Computed values

## CsRbAgSb (Ama2)
evGW@r2SCAN results
calculated energy band gap: 2.36 eV

## CdP$_2$ (Pna2$_1$)
PBEsol results
calculated energy band gap: 1.34 eV
measured: CdP2 (P43212): band gap 2.02 eV (single crystal, 293 K)

## Ga3AlPAs3 (R3m), on the lattice of In3AlPAs3
HSE06 results
calculated energy band gap: 0.54 eV

## ordered Ga$_{0.4}$Al$_{0.6}$N (I4/mmm), under 2 GPa
r²SCAN results
calculated energy band gap: 2.65 eV
measured: Ga0.4Al0.6N (alloy, P63mc): band gap 5.0 eV (film, 10 K, band-edge photoluminescence peak)

## Pt2SSe3 (P-3m1)
HSE06 results
calculated energy band gap: 0.33 eV

## Al$_6$As$_5$N (P31m)
B1WC results
calculated energy band gap: 1.62 eV

## SrZrP2O8 (C2/m), on the lattice of BaZrP2O8
HSE06 results
calculated energy band gap: 5.83 eV

## RhNiZn$_2$ (I4/mmm)
PBEsol+DMFT results
calculated energy band gap: 0.00 eV